DFT results

hexagonal Nb3S4 (P63/m), substitutional Cu impurity at the Nb site (CuNb), 1 out of 12 / DFT-r2SCAN / cell parameter a: 9.617 Å / lattice parameter c: 3.426 Å / average of the 8 shortest interatomic distances from the doping site: 2.656 Å / volumetric strain based on volume per atom: 1.068 %
cubic niobium nitride (Pm-3m) / DFT-r2SCAN / cell parameter a: 4.243 Å / density: 6.972 g cm⁻³ / mean NN distance: 2.122 Å / mean interatomic distance between nitrogen and its 4 nearest neighbouring atoms: 2.122 Å [lab value: NbN (NaCl type, Fm-3m): density = 8.4 g/cm³]
monoclinic Eu5Pd2 (C2/c) / DFT-PBEsol / cell parameter a: 16.54 Å / lattice constant b: 6.595 Å / lattice parameter c: 7.628 Å / density: 7.829 g cm⁻³ / mean NN distance: 2.957 Å / angle β between the conventional lattice vectors a and c: 97.31 deg
rhombohedral PbRu2TiO6 (R3), substitutional Bi impurity at the Pb site (BiPb), 1 out of 4 / DFT-r2SCAN / cell parameter a: 5.315 Å / lattice parameter c: 14.42 Å / average of the 3 shortest interatomic distances from the doping site: 2.229 Å / volumetric strain based on volume per atom: 0.045 %
triclinic CrGe2F6 (P-1) / r2SCAN+rVV10 / cell parameter a: 4.873 Å / lattice constant b: 4.930 Å / lattice parameter c: 6.212 Å
cubic AuSnSb (P213), substitutional Se impurity at the Sb site (SeSb), 1 out of 8 / DFT-r2SCAN / cell parameter a: 6.675 Å / average of the 4 shortest interatomic distances from the doping site: 2.761 Å / volumetric strain based on volume per atom: -0.585 %
Pt8In2P (Cmmm), Ge substituting for In, 1 in 6 / DFT-r2SCAN / cell parameter a: 5.590 Å / lattice constant b: 5.601 Å / lattice parameter c: 11.12 Å / average of the 12 shortest interatomic distances from the doping site: 2.828 Å / volumetric strain based on volume per atom: -0.572 %
orthorhombic Pt2Ni3CuAl6 (Amm2), substitutional Au impurity at the Pt site (AuPt) (next to 8 Al, 1 Cu, 1 Ni and 4 Pt), 1 out of 4 / DFT-PBEsol / cell parameter a: 2.930 Å / lattice constant b: 5.909 Å / lattice parameter c: 17.90 Å / average of the 14 shortest interatomic distances from the doping site: 2.815 Å / volumetric strain based on volume per atom: 0.935 %
Na3HgF6 (R3), Au substituting for Hg, 1 in 4 / DFT-r2SCAN / cell parameter a: 5.738 Å / lattice parameter c: 15.16 Å / average of the 6 shortest interatomic distances from the doping site: 1.918 Å / volumetric strain based on volume per atom: 1.012 %
tetragonal Sc8GeAs5 (I-4), substitutional Lu impurity at the Sc site (LuSc) (site 2 of 2), 1 out of 16 / DFT-r2SCAN / cell parameter a: 8.201 Å / lattice parameter c: 8.180 Å / average of the 9 shortest interatomic distances from the doping site: 2.972 Å / volumetric strain based on volume per atom: 0.784 %
tetragonal GdOs2Si2 (I4/mmm), substitutional Mo impurity at the Os site (MoOs), 1 out of 10 / DFT-PBEsol / cell parameter a: 4.107 Å / lattice parameter c: 9.866 Å / average of the 4 shortest interatomic distances from the doping site: 2.477 Å / volumetric strain based on volume per atom: 0.569 %
WSn3S4Se4 (R3m), P substituting for S (next to 3 Sn), 1 in 8 / DFT-r2SCAN / cell parameter a: 7.585 Å / lattice parameter c: 18.26 Å / average of the 3 shortest interatomic distances from the doping site: 2.596 Å / volumetric strain based on volume per atom: 0.264 %
trigonal Mg3Cu2Zn2P4 (P-3m1), substitutional S impurity at the P site (SP) (3-fold site), 1 out of 12 / DFT-r2SCAN / cell parameter a: 3.909 Å / lattice parameter c: 13.61 Å / average of the 3 shortest interatomic distances from the doping site: 2.276 Å / volumetric strain based on volume per atom: 0.584 %
trigonal Hg2Zn4S5Se (P3m1), substitutional Ga impurity at the Hg site (GaHg) (site 1 of 2), 1 out of 6 / DFT-r2SCAN / cell parameter a: 3.944 Å / lattice parameter c: 19.63 Å / average of the 4 shortest interatomic distances from the doping site: 2.303 Å / volumetric strain based on volume per atom: -0.334 %
tetragonal HfNi2Si2 (I4/mmm), substitutional Bi impurity at the Ni site (BiNi), 1 out of 10 / DFT-r2SCAN / cell parameter a: 3.772 Å / lattice parameter c: 9.894 Å / average of the 4 shortest interatomic distances from the doping site: 2.600 Å / volumetric strain based on volume per atom: 5.516 %
trigonal Fe3Co4Ge2 (P-3m1), substitutional Ga impurity at the Ge site (GaGe), 1 out of 8 / DFT-r2SCAN / cell parameter a: 4.018 Å / lattice parameter c: 7.479 Å / average of the 8 shortest interatomic distances from the doping site: 2.492 Å / volumetric strain based on volume per atom: 0.019 %
orthorhombic In2Ga4AlSb7 (Imm2) / DFT-r2SCAN / cell parameter a: 4.427 Å / lattice constant b: 31.02 Å / lattice parameter c: 6.253 Å
thortveitite-type scandium disilicate / DFT-PBEsol / cell parameter a: 6.479 Å / lattice constant b: 8.488 Å / lattice parameter c: 4.696 Å [lab value: a = 6.505, b = 8.501, c = 4.68 Å (295 K, powder X-ray diffraction, on the paper's own axes)]
tetragonal TbNi2Si2 (I4/mmm), substitutional Cu impurity at the Si site (CuSi), 1 out of 10 / DFT-PBEsol / cell parameter a: 3.909 Å / lattice parameter c: 9.485 Å / average of the 5 shortest interatomic distances from the doping site: 2.377 Å / volumetric strain based on volume per atom: 0.239 %
2H-barium nickelate, substitutional Al impurity at the Ni site (AlNi), 1 out of 6 / DFT-r2SCAN / cell parameter a: 5.654 Å / lattice parameter c: 4.785 Å / average of the 6 shortest interatomic distances from the doping site: 1.902 Å / volumetric strain based on volume per atom: 0.286 %
Sr3In4Al2 (C2/m) / DFT-r2SCAN / cell parameter a: 11.84 Å / lattice constant b: 4.887 Å / lattice parameter c: 9.473 Å / density: 4.913 g cm⁻³ / mean NN distance: 2.991 Å / angle β between the conventional lattice vectors a and c: 106.9 deg
monoclinic SiSSe (C2/m) / HSE06+D3 / cell parameter a: 11.81 Å / lattice constant b: 5.692 Å / lattice parameter c: 5.673 Å / angle β between the conventional lattice vectors a and c: 118.4 deg
Ruddlesden–Popper Sr3Ti2O7, substitutional Mn impurity at the Ti site (MnTi), 1 out of 8 / DFT-r2SCAN / cell parameter a: 3.888 Å / lattice parameter c: 20.31 Å / average of the 6 shortest interatomic distances from the doping site: 1.914 Å / volumetric strain based on volume per atom: -0.890 %
cotunnite HfO2 (Pnma), Sr substituting for Hf, 1 in 16 / DFT-r2SCAN / cell parameter a: 5.623 Å / lattice constant b: 3.359 Å / lattice parameter c: 6.504 Å / average of the 9 shortest interatomic distances from the doping site: 2.507 Å / volumetric strain based on volume per atom: 3.335 %
tetragonal FePtPd3Ni3 (P-4m2) / DFT-PBEsol / cell parameter a: 3.695 Å / lattice parameter c: 7.529 Å
orthorhombic K2CrOF5 (Cmcm), substitutional S impurity at the F site (SF) (site 2 of 3), 5% S substitution / DFT-r2SCAN / cell parameter a: 9.010 Å / lattice constant b: 7.878 Å / lattice parameter c: 8.023 Å / average nearest-neighbor distance at the doped site: 1.549 Å / volumetric strain based on volume per atom: 5.245 %
monoclinic Bi2Se2Te (Cm) / HSE06+D3 / cell parameter a: 7.294 Å / lattice constant b: 4.210 Å / lattice parameter c: 10.30 Å / density: 7.603 g cm⁻³ / mean NN distance: 2.960 Å / mean interatomic distance between selenium and its 3 nearest neighbouring atoms: 2.962 Å [lab value: Bi2Se2Te (tetradymite structure, R-3m): density = 7.94 g/cm³ (from X-ray cell)]
tetragonal tin monoxide, substitutional B impurity at the Sn site (BSn), 1 out of 16 / r2SCAN+D3(BJ) / cell parameter a: 3.783 Å / lattice parameter c: 4.775 Å / average of the 4 shortest interatomic distances from the doping site: 1.730 Å / volumetric strain based on volume per atom: -0.792 %
monoclinic Li4NCl (C2/m), substitutional Mn impurity at the Li site (MnLi) (6-fold site), -1.5% biaxial strain in the (10-10) plane (indexed on the ordered cell), 1 in 16 / DFT-PBEsol / cell parameter a: 6.323 Å / lattice constant b: 3.558 Å / lattice parameter c: 6.775 Å / average of the 6 shortest interatomic distances from the doping site: 2.149 Å / volumetric strain based on volume per atom: 0.336 %
rhombohedral Co4ZnSi3 (R3) / DFT-PBEsol / cell parameter a: 6.209 Å / lattice parameter c: 7.829 Å / density: 7.344 g cm⁻³ / mean NN distance: 2.282 Å / mean interatomic distance between zinc and its 13 nearest neighbouring atoms: 2.554 Å
orthorhombic Nb4AlC2 (Cmcm) / DFT-r2SCAN / cell parameter a: 3.288 Å / lattice constant b: 10.59 Å / lattice parameter c: 11.29 Å
Nb2Sn3S10 (C2/m) / r2SCAN+D3(BJ) / cell parameter a: 32.47 Å / lattice constant b: 3.574 Å / lattice parameter c: 5.802 Å / density: 4.254 g cm⁻³ / mean NN distance: 2.467 Å / angle β between the conventional lattice vectors a and c: 90.20 deg